DFT results

Crystal; Space group; Case; measured; Method; Remark; Result
HfPb2; Cmcm; -; -; HSE06; -; "electronic density of states near the Fermi level (within about 0.2 eV) 0.299 states/eV per atom; G_VRH 29.73 GPa; VRH-averaged elastic modulus E 79.39 GPa; Poisson's ratio (Voigt–Reuss–Hill average) 0.335; speed of sound (longitudinal, polycrystalline) 3.018 km s⁻¹; vt (polycrystal) 1.503 km s⁻¹"
tetragonal ordered GaAs₀.₂₅P₀.₂₅Sb₀.₅; I-4, no. 82; ε_[100] = +0.5%, uniaxial; -; PBEsol; -; atomic volume 24.7 Å^3/atom
rhombohedral FeZn₅; R32, no. 155; -; -; N12; not the ground state; "electronic density of states near the Fermi level (within about 0.2 eV) 0.671 states/eV per atom; near-EF spin polarization -53.25 %; maximum spin magnetic moment on a single atom 1.243 Bohr magnetons"
monoclinic MoTiSiGe₃; C2, no. 5; under biaxial strain of -0.75% in the (010) plane; -; HSE06; -; computed band-gap energy 0.00 eV
tetragonal ordered AlP₀.₂₅As₀.₅Sb₀.₂₅; P-4m2, no. 115; -; -; LDA; -; "second-order elastic constant C33 106.0 GPa; second-order elastic constant C44 49.41 GPa; Poisson's ratio (Voigt–Reuss–Hill average) 0.275; empirically predicted hardness HV 5.863 GPa; speed of sound (longitudinal, polycrystalline) 5.833 km s⁻¹; vt (polycrystal) 3.248 km s⁻¹"
Cr8Al3C; P422; -; -; r2SCAN; -; lowest ω_opt(Γ) (< 0 if imaginary) 78.20 cm-1
rhombohedral MgCN₂; R-3m, no. 166; under biaxial strain of +2% in the (0001) plane; -; HSE06; -; computed band-gap energy 5.22 eV
GaAlPSb; R3m; -; -; PET-MAD-S 1.6 (machine-learned potential); -; bulk modulus B0 64 GPa
wurtzite GaP; P63mc; +1.6% uniaxial strain along [11-20]; "unstrained GaP (F-43m): electron mobility 200 cm²/(V s); unstrained GaP (sphalerite, F-43m): hole mobility 150 cm²/(V s) (293 K)"; PBEsol on HSE06 bands + spin-orbit coupling; -; "μn (directional avg., T = 300 K) 277.3 cm²/(V s); electron mobility parallel to the applied stress at 300 K 597.0 cm²/(V s); average electron mobility perpendicular to the stress at 300 K 117.5 cm²/(V s); isotropically averaged hole mobility (T = 300 K) 361.1 cm²/(V s); μh along the stress axis at 300 K 193.1 cm²/(V s); average μh normal to the stress axis at 300 K 445.1 cm²/(V s)"
ScInAuAl; Pmmm; -; -; HSE06; -; lowest ω_opt(Γ) (< 0 if imaginary) 51.62 cm-1
L10 PtMn; -; under biaxial strain of +2.25% in the (110) plane; unstrained PtMn (P4/mmm): volume 13.79 Å³/atom (diffraction); r2SCAN; -; atomic volume 15.1 Å^3/atom
cubic Ba₂ZrNbO₆; Fm-3m, no. 225; P = 4 GPa; -; HSE06; -; computed band-gap energy 0.00 eV
hexagonal RbYS₂; P6₃/mmc, no. 194; under biaxial strain of +2.25% in the (10-10) plane; unstrained RbYS2 (R-3m): volume 26.95 Å³/atom (302 K, diffraction); r2SCAN; -; atomic volume 28.2 Å^3/atom
tetragonal Ti₅S₄; I4/m, no. 87; -; -; r2SCAN; -; atomic volume 16.5 Å^3/atom
rhombohedral ordered Ga₀.₆Al₀.₄P₀.₆Sb₀.₄; R3m, no. 160; -; -; HSE06; doubtful: it includes the strain energy of another functional's geometry; enthalpy of formation -0.38 eV per atom
cubic ordered Ni₂Sn₀.₅Si₀.₅O₄; F-43m, no. 216; -; -; r2SCAN+rVV10; -; enthalpy of formation -1.71 eV per atom
tetragonal ordered Mg₀.₂₅Cd₀.₂₅Zn₀.₅Te; I-42m, no. 121; -; -; r2SCAN+D3(BJ); -; hole effective mass (harmonic mean over directions) 0.301 mₑ
B20 RuSi; -; ε_[001] = +3%, uniaxial; -; CHGNet 0.3.0 (machine-learned potential); without LO-TO splitting; ω_max(Γ) 206 cm-1
rhombohedral Sb₂Se₂Te; R-3m, no. 166; ε_[11-20] = -3%, uniaxial; -; r2SCAN+D3(BJ); -; "energy relative to the unstrained structure 5.455 meV atom⁻¹; uniaxial stress (tension positive) -2.053 GPa"
tetragonal YAu₂Ge₂; I4/mmm, no. 139; P = 6 GPa; -; PET-OMat-S (machine-learned potential); without LO-TO splitting; ω_max(Γ) 305 cm-1
tetragonal Ga₂Te₅; I4/m, no. 87; -; -; PBEsol; -; atomic volume 30.1 Å^3/atom
thortveitite-type Sc₂Si₂O₇; -; under biaxial strain of -1.5% in the (100) plane; -; r2SCAN; -; computed minimum direct band gap 5.283 eV
cubic ScIr₂Ga; Fm-3m, no. 225; +2% (110) biaxial strain, out-of-plane dimension fixed; -; HSE06; -; lowest ω_opt(Γ) (< 0 if imaginary) 146.9 cm-1
orthorhombic Ca₂Nb₂O₇; Cmc2₁, no. 36; -; Ca2Nb2O7 (phase not stated): band gap 4.3 eV (powder); HSE06; -; computed band-gap energy 4.51 eV
cubic RuPdGa₂; Fm-3m, no. 225; -; -; r2SCAN; -; resistivity ρ at 300 K 15.5 μΩ cm
monoclinic ordered Mg₀.₅Zn₀.₅S₀.₂₅Te₀.₇₅; Cm, no. 8; -; -; r2SCAN+D3(BJ)-ATM; -; hole effective mass (harmonic mean over directions) 0.365 mₑ
tetragonal ZrIrAuZn; I-4m2, no. 119; -; -; r2SCAN+D3(BJ); -; "electronic density of states near the Fermi level (within about 0.2 eV) 0.265 states/eV per atom; average vF 2.948 10⁵ m/s"
monoclinic ordered BeZnSe₀.₅S₁.₅; C2, no. 5; -; -; r2SCAN; without LO-TO splitting; ω_max(Γ) 548 cm-1
bct Si; I4/mmm, no. 139; P = 6 GPa; Si (Fd-3m) at ambient pressure: highest zone-centre phonon 520 cm⁻¹ (Raman scattering); r2SCAN; without LO-TO splitting; ω_max(Γ) 582 cm-1
tetragonal Pt₂CuZn; P4/mmm, no. 123; -; -; PBEsol; -; enthalpy of formation -0.36 eV per atom
trigonal SrMgPCl; P3m1, no. 156; -; -; LDA (VWN); -; conduction-band effective mass 0.56 mₑ
rhombohedral ordered K₀.₅Na₀.₅SnCl₃; R3, no. 146; -; -; PBEsol; -; bulk modulus B0 13 GPa